A neutral interstitial O atom (O(i)) in ordered Zr0.2Ti0.8N (space group I4/m) (30-atom host supercell) was studied in GGA-PBEsol, where its near-Fermi-level density of states (DOS, window half-width ≈ 0.4 eV) equals 0.375 states/eV per atom.

Within RPBE, AuCoGeSi (space group Pmn2_1) (remark: doubtful: it includes the strain energy of another functional's geometry) is found to have a formation enthalpy of 0.10 eV per atom.

Within GGA-PBE, the bismuth oxyselenide (101) surface (space group I4/mmm) (11.1 Å thin film) is found to have a conduction band minimum below the vacuum level of 2.98 eV.

the SnCuAg2 (100) surface (space group Pmn2_1) (4.6 Å thin film) was studied in optB88-vdW (remark: doubtful: it includes the strain energy of another functional's geometry), where its surface energy per unit area equals 0.86 J/m2.

the MgGaInO4 (11-20) surface (space group R3m) (8.4 Å thin film) was studied in GGA-PBE (remark: doubtful: it includes the strain energy of another functional's geometry), where its surface energy per unit area equals 1.12 J/m2.

Within rSCAN, a Pb substitutional on Al (Pb(Al)) in AlBSb2 (space group R3m) (site fraction 1/7) is found to have a near-Fermi-level density of states (DOS, window half-width ≈ 0.4 eV) of 0.160 states/eV per atom.

A neutral O interstitial in Au3Cd (space group Pm-3m) (32-atom cell) was studied in GGA-PBE, where its near-Fermi-level density of states (DOS, window half-width ≈ 0.4 eV) equals 0.301 states/eV per atom.

A two-dimensional crystal of 1T-PtSSe (layer count 1) was studied in r²SCAN (remark: doubtful), where its ionization energy equals 6.64 eV.

Within GGA-PBEsol, the Sn4Ge3 (001) surface (space group C2/m) (12.3 Å thin film) is found to have a surface energy per unit area of 0.41 J/m2.

Within HSE, the zinc-blende hafnium carbide (110) surface (space group F-43m) (14.3 Å thin film) is found to have an ionization energy of 3.56 eV.

Within GGA-PBE, the CoRuSi2 (100) surface (space group P2_1) (13.8 Å thin film) is found to have a surface energy per unit area of 2.35 J/m2.

A (010)-oriented slab of NiPdSi2 (≈12-Å-thick layer with the outermost Pd substituted by Pt, indices in the ordered crystal's lattice basis) was studied in GGA-PBEsol, where its near-Fermi-level density of states (DOS, window half-width ≈ 0.2 eV) equals 0.480 states/eV per atom.

A two-dimensional crystal of InSbSeTe2 (space group R3m) (layer count 1) was studied in revPBE+D3 (remark: doubtful: it includes the strain energy of another functional's geometry), where its formation enthalpy equals -0.22 eV per atom.

Measurements on LiAsSe2 (Cc) find a volume of 21.74 Å³/atom (100 K, diffraction). Within GGA-PBE, LiAsSe2 (space group Cc) is found to have a volume per atom of 22.6 Å^3/atom.

GaAlIn4PAs5 (space group Cm) was studied in SevenNet-l3i5 (machine-learned potential), where its volume per atom equals 27.0 Å^3/atom.

A neutral P-on-As antisite in CuAu-ordered Ga2PAs (space group P-4m2) (32-atom cell, from the pure elements) was studied in GGA-PBE, where its formation enthalpy equals -0.16 eV.

Within GGA-PBE, a (010) film of TiGe2 (about 11 Å thick, with Al for the outermost Ge) is found to have a near-Fermi-level density of states (DOS, window half-width ≈ 0.2 eV) of 0.693 states/eV per atom.

Within GGA-PBE, neutral Mo on the Ti site (Mo(Ti)) in MoTiSi2 (space group Pmn2_1) (32-atom host supercell) is found to have a near-Fermi-level density of states (DOS, window half-width ≈ 0.4 eV) of 0.603 states/eV per atom.

Within GGA-PBEsol, NaK2N9 (space group C2/m) is found to have a bulk modulus of 20 GPa.

Within optB86b-vdW, a neutral interstitial F atom (F(i)) in aluminum sulfide (space group R-3c) (supercell size: 30 atoms, chemical potential limit: Al-rich) (remark: doubtful: it includes the strain energy of another functional's geometry) is found to have a formation enthalpy of -0.52 eV.

the MoGeO4 (010) surface (space group Cmmm) (10.1 Å thin film) was studied in AM05 (remark: not the ground state), where its magnetic moment per atom equals 0.18 μB per atom.

Within GGA-PBEsol, Ta2SrBaN2O4 (space group I-42m) is found to have a crystal density of 8.435 g/cm3, an average distance from each atom to its closest neighbor of 2.174 Å, a lattice constant a of 5.708 Å, a lattice constant c of 8.204 Å, an average distance from Sr to its 8 nearest neighbors of 2.776 Å and an average distance from Ba to its 8 nearest neighbors of 2.809 Å.

Nb6CN2 (space group P-3m1) was studied in GGA-PBE, where its near-Fermi-level density of states (DOS, window half-width ≈ 0.4 eV) equals 0.423 states/eV per atom.

Within GGA-PBEsol, the (10-11) surface of CaAl2Ge2 (space group P-3m1) (6.5 Å film) is found to have an ionization energy of 4.25 eV.

the ZrNa4CO6 (100) surface (space group C2) (9.3 Å thin film) was studied in DFT-LDA, where its conduction band minimum below the vacuum level equals 1.76 eV.

Sc2CuAg (space group Fm-3m) was studied in r²SCAN, where its near-Fermi-level density of states (DOS, window half-width ≈ 0.4 eV) equals 0.757 states/eV per atom.

Within GGA-PBEsol, SnPbCl4 (space group Pmn2_1) is found to have a conduction-band effective mass of 0.83 m_e.

Within GGA-PBEsol, a Zr substitutional on Hf (Zr(Hf)) in C14 Al2Hf (space group P6_3/mmc) (site fraction 1/12) is found to have a near-Fermi-level density of states (DOS, window half-width ≈ 0.4 eV) of 0.358 states/eV per atom.

AgNaO (space group F-43m) was studied in GGA-PBEsol, where its calculated band-gap energy equals 0.00 eV.

In the lab, ScBO3 (R-3c) shows a = 4.759, c = 15.321 Å (calcite type) and a density of 3.47 g/cm³ (calcite, X-ray). calcite-type scandium borate was studied in GGA-PBE, where its lattice constant a equals 4.793 Å, its lattice constant c equals 15.47 Å, its crystal density equals 3.360 g/cm3, its average distance from each atom to its closest neighbor equals 1.538 Å and its average distance from O to the nearest atom equals 1.387 Å.

Within r²SCAN, the MnBe3 (111) surface (space group Pm-3m) (11.2 Å thin film) (remark: doubtful) is found to have a workfunction of 4.93 eV.

Within GGA-PBEsol, the Ru2WZr3Si3 (010) surface (space group Amm2) (11.8 Å thin film) is found to have an average distance from each atom to its closest neighbor of 2.554 Å, a film thickness (nucleus to nucleus) of 10.40 Å and a minimum interatomic distance of 2.390 Å.